Compound, Symmetry, Functional, Calculated bandgap energy [eV], experiment
hafnium germanate, #88, HSE06, 6.2, -
Na2CdS2, #72, HSE06, 2.7, -
KAs4O6Br, P6/mmm, HSE06, 4.3, -
chalcopyrite CdSiAs2, I-42d, HSE06, 1.5, band gap 1.55 eV
Ba2ScO2(BO3), #46, r²SCAN, 4.0, -
vanadyl arsenate, #85, DD-r²SCANH with spin-orbit coupling, 4.5, -
lithium metatitanate, #12, HSE06, 4.7, -
Tl2Cu2SiSe4, #72, HSE06, 1.1, -